DFT results

AgSbS<sub>2</sub> (silver antimony disulfide) (R3m) was studied in DFT (PBEsol), where its mean atomic volume equals 22.8 Å^3/atom. As measured, AgSbS2 (C2/c) has a volume of 23.17 Å³/atom (diffraction).

Within DFT (PBEsol), SrCaRuO<sub>4</sub> (I4mm) is found to have a mean atomic volume of 12.8 Å^3/atom.

CuAu-I ordered InGaAs<sub>2</sub> (P-4m2) was studied in DFT (PBE), where its mean atomic volume equals 26.6 Å^3/atom.

PtCd<sub>4</sub> (P4/nbm) was studied in MACE-MPA-0 (machine-learned potential), where its mean atomic volume equals 22.6 Å^3/atom.

Within DFT (PBEsol), Ti<sub>2</sub>NbN<sub>3</sub> (I4/mmm) (+2.4% (001) biaxial strain) is found to have a mean atomic volume of 10.1 Å^3/atom.

W<sub>4</sub>S<sub>5</sub>Se<sub>3</sub> (Cm) was studied in PBE+D3(BJ), where its mean atomic volume equals 18.3 Å^3/atom.

GeSi<sub>3</sub> (P-4m2) was studied in DFT-LDA, where its mean atomic volume equals 20.3 Å^3/atom.

BaMgSe<sub>2</sub> (R-3m) was studied in MACE-MPA-0 (machine-learned potential), where its mean atomic volume equals 28.4 Å^3/atom.

Within DFT (PBE), Hf<sub>2</sub>Zr<sub>3</sub>O<sub>10</sub> (R-3m) (at p = 2 GPa) is found to have a mean atomic volume of 11.0 Å^3/atom.

SiC (carborundum) (P6<sub>3</sub>/mmc) was studied in DFT (PBEsol), where its mean atomic volume equals 8.4 Å^3/atom. Experiment gives SiC (R3m) a volume of 10.33 Å³/atom (diffraction).

KSrCO<sub>3</sub>F (P-6m2) ([0001] axis strained uniaxially by +4.5%) was studied in DFT (PBEsol), where its mean atomic volume equals 16.5 Å^3/atom. When unstrained KSrCO3F (P-6m2) is measured, the volume is 16.07 Å³/atom (293 K, diffraction).

WMo (Ama2) (+1.2% biaxial strain in the (010) plane) was studied in DFT (PBEsol), where its mean atomic volume equals 16.0 Å^3/atom.

Within SevenNet-l3i5 (machine-learned potential), Cs<sub>3</sub>NbO<sub>8</sub> (I-42m) is found to have a mean atomic volume of 20.4 Å^3/atom.

Within r2SCAN+rVV10, InGe<sub>2</sub>SbTe<sub>5</sub> (P3m1) is found to have a mean atomic volume of 29.5 Å^3/atom.

TaO<sub>2</sub>F (tantalum dioxide fluoride) (P4<sub>2</sub>/mmc) was studied in DFT-LDA, where its mean atomic volume equals 14.8 Å^3/atom.

Sn<sub>2</sub>CGe (P-4m2) was studied in optB88-vdW, where its mean atomic volume equals 23.1 Å^3/atom.

Ag<sub>2</sub>NiSn (Pmmn) (at p = 20 GPa) was studied in DFT (PBE), where its mean atomic volume equals 15.1 Å^3/atom.

Within DFT (PBEsol), SrCa<sub>3</sub>F<sub>8</sub> (Pm-3m) is found to have a mean atomic volume of 14.0 Å^3/atom.

WNi (P4/mmm) (-1.2% (001) biaxial strain) was studied in PET-OMat-S (machine-learned potential), where its mean atomic volume equals 13.3 Å^3/atom.

HfTi4S3Se7 (P3m1) (-1.2% biaxial strain in the (0001) plane) was studied in PBE+D3(BJ), where its mean atomic volume equals 20.1 Å^3/atom.

Within PET-OMat-S (machine-learned potential), B<sub>4</sub>Si (R-3m) is found to have a mean atomic volume of 9.0 Å^3/atom.

TaMoIrAg (Pmm2) was studied in DFT-LDA, where its mean atomic volume equals 15.3 Å^3/atom.

Within CHGNet 0.3.0 (machine-learned potential), CrVSe4 (Imma) (at 2 GPa) is found to have a mean atomic volume of 19.8 Å^3/atom.

Within DFT-LDA, Cs<sub>3</sub>TaO<sub>8</sub> (I-42m) is found to have a mean atomic volume of 17.2 Å^3/atom.